{"compound": "ordered Sn0.5Ge0.5O2", "space_group": "#65", "system": "+1% uniaxial deformation along [001]", "method": "PET-MAD-S 1.6 (machine-learned potential)", "volume per atom [Å³/atom]": 10.7}
{"compound": "CdCr2S4 thiospinel", "system": "FM ordering", "method": "PBEsol+U", "net magnetic moment μ [μB/atom]": 0.86, "measured": "CdCr2S4 (Fd-3m): net moment = 0.857 μB/atom (at 2 K, by SQUID magnetometry, on a single crystal)"}
{"compound": "Li", "space_group": "#229", "method": "GGA-PBEsol", "bulk modulus K [GPa]": 14, "measured": "bulk modulus = 11.5 GPa (compressibility)"}
{"compound": "rocksalt LiBr", "space_group": "#225", "method": "PBE+D3(BJ)", "bulk modulus K [GPa]": 32, "measured": "bulk modulus = 23.8 GPa (NaCl structure, 298 K, adiabatic)"}